DFT results

We ran an independent-particle absorption spectrum (r2SCAN, shifted to HSE06's gap) on Sb4O5 (Imm2) and found that its Δn(589 nm) is 0.008, its refractive index at a wavelength of 589 nm is 2.29 and its theoretical absorption onset offset E_onset − Eg is 0.08 eV. We ran an independent-particle absorption spectrum (r2SCAN+rVV10, shifted to HSE06's gap) on RbCuZnI6 (P2) and found that its Δn(589 nm) is 0.479 and its theoretical absorption onset offset E_onset − Eg is 0.09 eV. When KWSbO6 (Imma) is calculated with an independent-particle absorption spectrum (r2SCAN, shifted to HSE06's gap), the Δn(589 nm) is 0.077, the refractive index at a wavelength of 589 nm is 2.04 and the theoretical absorption onset offset E_onset − Eg is 0.11 eV. When LiSbS2 (C2/c) is calculated with an independent-particle absorption spectrum (r2SCAN+rVV10, shifted to HSE06's gap), the Δn(589 nm) is 0.160, the refractive index at a wavelength of 589 nm is 3.56 and the theoretical absorption onset offset E_onset − Eg is 0.39 eV. When NaInSe2 (R-3m) is calculated with an independent-particle absorption spectrum (r2SCAN+rVV10, shifted to HSE06's gap), the Δn(589 nm) is 0.194, the refractive index at a wavelength of 589 nm is 2.81 and the theoretical absorption onset offset E_onset − Eg is 0.61 eV. When NbBr2F2 (Immm) is calculated with an independent-particle absorption spectrum (r2SCAN+rVV10, shifted to HSE06's gap), the Δn(589 nm) is 0.736 and the theoretical absorption onset offset E_onset − Eg is 0.60 eV. We ran an independent-particle absorption spectrum (r2SCAN+rVV10, shifted to HSE06's gap) on Rb2HgCl4 (P4/mmm) and found that its Δn(589 nm) is 0.177, its refractive index at a wavelength of 589 nm is 1.72 and its theoretical absorption onset offset E_onset − Eg is 1.32 eV. When wolframite-type magnesium molybdate is calculated with an independent-particle absorption spectrum (r2SCAN, shifted to HSE06's gap), the Δn(589 nm) is 0.183, the refractive index at a wavelength of 589 nm is 2.32 and the theoretical absorption onset offset E_onset − Eg is 0.02 eV. Measurements on MgMoO4 (C2/m) find a refractive index of 1.83 (powder, at 589 nm, middle principal value, grain immersion in white light). When NaZnP (P4/nmm) is calculated with an independent-particle absorption spectrum (r2SCAN+rVV10, shifted to HSE06's gap), the Δn(589 nm) is 0.228, the refractive index at a wavelength of 589 nm is 3.10 and the theoretical absorption onset offset E_onset − Eg is 0.53 eV. We ran an independent-particle absorption spectrum (r2SCAN+rVV10, shifted to HSE06's gap) on Cd3Zn2(PO4)2 (P21/c) and found that its Δn(589 nm) is 0.976, its refractive index at a wavelength of 589 nm is 2.52 and its theoretical absorption onset offset E_onset − Eg is 0.34 eV. We ran an independent-particle absorption spectrum (r2SCAN+rVV10, shifted to HSE06's gap) on KIBr2 (P4/mmm) and found that its Δn(589 nm) is 1.770 and its theoretical absorption onset offset E_onset − Eg is 1.32 eV. We ran an independent-particle absorption spectrum (r2SCAN, shifted to HSE06's gap) on Hg3BO3 (R-3c) and found that its Δn(589 nm) is 0.444, its refractive index at a wavelength of 589 nm is 2.27 and its theoretical absorption onset offset E_onset − Eg is 0.22 eV. When Li2Ge3ON4 (P21) is calculated with an independent-particle absorption spectrum (r2SCAN+rVV10, shifted to HSE06's gap), the Δn(589 nm) is 0.026, the refractive index at a wavelength of 589 nm is 2.09 and the theoretical absorption onset offset E_onset − Eg is 0.07 eV. When BaNiO2 (Cmcm) is calculated with an independent-particle absorption spectrum (r2SCAN+rVV10, shifted to HSE06's gap), the Δn(589 nm) is 0.357, the refractive index at a wavelength of 589 nm is 2.23 and the theoretical absorption onset offset E_onset − Eg is 0.22 eV. When diindium pentatelluride(I) is calculated with an independent-particle absorption spectrum (r2SCAN+rVV10, shifted to HSE06's gap), the Δn(589 nm) is 2.006, the refractive index at a wavelength of 589 nm is 4.95 and the theoretical absorption onset offset E_onset − Eg is 0.36 eV. When InSn2F5 (P-1) is calculated with an independent-particle absorption spectrum (r2SCAN, shifted to HSE06's gap), the Δn(589 nm) is 0.162, the refractive index at a wavelength of 589 nm is 1.98 and the theoretical absorption onset offset E_onset − Eg is 0.28 eV.